We ran r2SCAN on Rb4Sr4BiV3O16 [P-1] and found that its magnetic moment per atom is 0.00 μB/atom.

We ran r2SCAN, against HSE06's band edges on H in an interstitial position (H_{i}) in MgGa2O4 [P2/c] and found that its defect donor level below the conduction band edge is 0.51 eV, its distance of the deepest charge transition level from the closer band edge is 0.51 eV, its acceptor energy level EA measured from the top of the valence band is 4.14 eV and its ΔE_form(H_i, q = +1, EF = E_VBM) for a H2 gas reservoir is -1.64 eV.

We ran r2SCAN on Ta3Au2C2 [R-3m] and found that its enthalpy of formation is -0.49 eV/atom.

We ran r2SCAN on a (01-15)-oriented surface of FeNi2Ir2 [R-3m] and found that its surface energy γ is 2.15 J/m².

When Zr3Si4Se [Pmmn] is calculated with r2SCAN, the average volume per atom is 17.7 Å3/atom.

We ran r2SCAN on RuB [I41md] and found that its magnetic moment per atom is 0.00 μB/atom.

We ran r2SCAN+rVV10 on GaAl2Se3 [P-31m] and found that its magnetic moment per atom is 0.00 μB/atom.

When Y6Zr3N8F2 [R-3m] is calculated with r2SCAN+rVV10, from the elastic constants, the vL (polycrystal) is 6.71 km/s, the S-wave velocity VS of the polycrystalline aggregate is 4.06 km/s and the θD from the elastic constants Cij is 554 K.

We ran r2SCANh on KCu15Zn8Si8Te16S16 [P1] (no spin) and found that its calculated VBM–CBM gap is 1.69 eV.

When NaIr5Zn2Al2As [P4/nmm] is calculated with r2SCAN, the enthalpy of formation is -0.44 eV/atom.

We ran r2SCAN+rVV10 on a (10-11)-oriented surface of SrSn2Bi [R-3m] and found that its surface energy γ is 0.55 J/m².

We ran r2SCAN+U on Ba7CuFe8As16O44 [Pm] (remark: the magnetic order is undecided) and found that its magnetic moment per atom is 0.01 μB/atom.

We ran a hybrid's calculation of manganese's light (HSE06 ΔSCF on r2SCAN+U's structure, scaled to measurement) on RbMgBO3 [C2/m] and found that its Mn²⁺ emission energy is 2.19 eV.

When Ca3MgSnTe5 [R3m] is calculated with r2SCAN+rVV10, the ρ_calc is 4.85 g/cm3, the E_hull (compound itself excluded from the hull) is 31 meV atom⁻¹ and the E_coh is 3.83 eV/atom.

We ran HSEsol on BaSr3Te2Se2 [P4/nmm] and found that its magnetic moment per atom is 0.00 μB/atom.

When Bi3SbS6 [Pmc21] is calculated with r2SCAN+rVV10, the ρ_calc is 6.24 g/cm3, the E_hull (compound itself excluded from the hull) is 5 meV atom⁻¹ and the E_coh is 3.30 eV/atom.

We ran r2SCAN+U+rVV10 on Ba8Ti6O19(O2) [Pm] and found that its calculated min. direct gap is 1.81 eV.

We ran r2SCAN+rVV10 on Ta8W [I4/mmm] and found that its ρ_calc is 17.09 g/cm3, its E_hull (compound itself excluded from the hull) is 9 meV atom⁻¹, its E_coh is 8.37 eV/atom and its electronic density of states at the Fermi level N(EF) is 1.08 per eV per atom.

We ran the study of doping limits (r2SCAN+rVV10, against HSE06's band edges) on TlSe-type TlInS2 and found that its VBM-referenced Fermi energy at the hole-doping limit is -0.43 eV and its n-type doping limit below the conduction band minimum is 0.13 eV.

We ran HSE06, as a correction to r2SCAN+rVV10 on the (001) surface of Rb2Ag2TeS [Pmma] and found that its HSE06 ionisation potential (IP) is 2.24 eV and its HSE06 electron affinity of the most stable surface is 0.58 eV.

When CsGaSe3 [R-3] is calculated with r2SCAN+rVV10, the magnetic moment per atom is 0.00 μB/atom.

We ran r2SCAN on RbAlTiO4 [Pna21] and found that its calculated min. direct gap is 5.16 eV.

We ran r2SCAN+U+rVV10 on the (100) surface of CuSe2O6 [Cc] (remark: may be polar) and found that its surface energy γ is 0.40 J/m².

When a (001)-oriented surface of Ba5Zr4O12 [I4/mmm] is calculated with r2SCAN, the WF is 1.84 eV.

We ran r2SCAN on NbIrSi2 [Pbam] and found that its shear modulus μ is 106 GPa and its Young's modulus is 275 GPa.

When URu2Si2 [I4/mmm] is calculated with r2SCAN (remark: the magnetic order is undecided), the magnetic moment per atom is 0.47 μB/atom.

When Lu2Ti3O7S2 [P21/m] (wavelength: 420) is calculated with HSE06, the 420 nm refractive index calculated with the HSE06 hybrid functional is 2.41 and the birefringence at 420 nm from the HSE06 band structure is 0.130.

We ran r2SCAN on a (1-33)-oriented surface of Mg11Cd6Zn12GeSe30 [P1] and found that its surface energy γ is 0.42 J/m².

We ran the study of a defect (r2SCAN, against HSE06's band edges) on F in an interstitial position (F_{i}) in orthorhombic BaNb2O6 [C2221] and found that its ΔHf of the defect at EF = E_VBM + Eg/2 in its most favorable growth limit is 1.39 eV and its interstitial incorporation energy of fluorine from its elemental phase, with the Fermi level at the centre of the band gap is -1.53 eV.

When Ir2Al2Si [P-3m1] is calculated with r2SCAN, the average volume per atom is 15.0 Å3/atom.

When Mg3Ge2O5(OH)4 [P31m] is calculated with r2SCAN+rVV10, the K0 is 62 GPa.

When Ba2HoGaSe5 [Cmc21] is calculated with DD-r2SCANH (remark: 4f levels left out), the energy by which the lowest direct gap exceeds the band gap with the DD-r2SCANH functional is 0.00 eV.